Calculations on wurtzite LiF [P63mc] (-1% biaxial strain in the (0001) plane) with PBEsol yield a volume of 9.9 Å³/atom. In experiments on unstrained LiF (Fm-3m), the volume is 8.17 Å³/atom (diffraction).
With PBEsol, we obtain for HfCo6Ge6 [P6/mmm] a volume of 12.7 Å³/atom.
Calculations on RbAuC2N2 [R-3] (-0.8% biaxial strain in the (0001) plane) with revPBE yield a volume of 29.0 Å³/atom. Measurements on unstrained RbAuC2N2 (C2/c) find a volume of 22.07 Å³/atom (diffraction).
Calculations on Li3P [P6/mmm] with PBE yield a volume of 20.0 Å³/atom. In the lab, Li3P (P63/mmc) shows a volume of 14.63 Å³/atom (167 K, diffraction).
Calculations on monoclinic Ge2Bi2Te5 [No. 8] ((001)-plane biaxial strain: -1.6%) with PET-OMat-S (machine-learned potential) yield a volume of 33.4 Å³/atom.
Calculations on HfVO4 [Cmmm] (-0.8% uniaxial strain along [100]) with PBEsol yield a volume of 11.0 Å³/atom.
Calculations on orthorhombic Ga2AlAs3 (gallium aluminum arsenide) [No. 44] ((001)-plane biaxial strain: +1.5%) with r2SCAN yield a volume of 23.2 Å³/atom.
With SCAN, we obtain for beta-MgPd3 [No. 221] a volume of 15.0 Å³/atom.
With r2SCAN, we obtain for orthorhombic ScTaO4 (scandium tantalum oxide) [No. 30] (+1.6% strain applied along the [001] axis) a volume of 11.7 Å³/atom.
Calculations on cubic AgCu2Al intermetallic [No. 216] (P = 3 GPa) with PBE yield a volume of 13.7 Å³/atom.
Calculations on tetragonal Sr2HfSnO6 (strontium hafnium tin oxide) [No. 127] with MACE-MPA-0 (machine-learned potential) yield a volume of 13.8 Å³/atom.
With PET-OMat-S (machine-learned potential), we obtain for tetragonal RuCoNi2Si8 (ruthenium cobalt nickel silicide) [No. 123] a volume of 13.7 Å³/atom.
With rev-vdW-DF2, we obtain for hexagonal Ga4N3P [No. 187] a volume of 17.8 Å³/atom.
Calculations on orthorhombic CsRbPt3S4 (cesium rubidium platinum sulfide) [No. 63] with MACE-MPA-0+D3(BJ) (machine-learned potential) yield a volume of 24.2 Å³/atom.
Calculations on L12 Fe3Ni [No. 221] ((111)-plane biaxial strain: -1.2%) with PET-OMat-S (machine-learned potential) yield a volume of 10.2 Å³/atom.
With SevenNet-0 (machine-learned potential), we obtain for tetragonal ZrSnSe4 (zirconium tin selenide) [No. 82] a volume of 33.5 Å³/atom.
Calculations on MoHfP2 [P-3m1] (+2.4% uniaxial strain along [11-20]) with PBE yield a volume of 16.3 Å³/atom.
With PBE+D3(BJ), we obtain for SbBr3 [R-3] a volume of 33.7 Å³/atom. When SbBr3 (P212121) is measured, the volume is 34.39 Å³/atom (diffraction).
Calculations on trigonal Zr10AlPb6Sn intermetallic [No. 162] (+0.75% strain applied along the [11-20] axis) with MACE-MPA-0 (machine-learned potential) yield a volume of 23.0 Å³/atom.
Calculations on orthorhombic Li2CdCoF7 (lithium cadmium cobalt fluoride) [No. 46] with PBE+U yield a volume of 12.9 Å³/atom.
With PBE, we obtain for CdSnS2 [I4/mcm] (remark: doubtful: it relaxed to a cell whose proportions differ from the given one's by over 8%) a volume of 34.3 Å³/atom.
Calculations on orthorhombic Cu2CoSnS4 (copper cobalt tin sulfide) [No. 42] (+3% strain applied along the [001] axis) with SevenNet-0 (machine-learned potential) yield a volume of 19.7 Å³/atom. In experiments on unstrained Cu2CoSnS4 (I-42m), the volume is 19.63 Å³/atom (diffraction).
Calculations on orthorhombic Sc2InGaN4 (scandium indium gallium nitride) [No. 25] with PBE yield a volume of 11.5 Å³/atom.
With PET-OMat-S (machine-learned potential), we obtain for trigonal HfZr3Nb2N6 (hafnium zirconium niobium nitride) [No. 156] ((0001)-plane biaxial strain: -1%) a volume of 11.6 Å³/atom.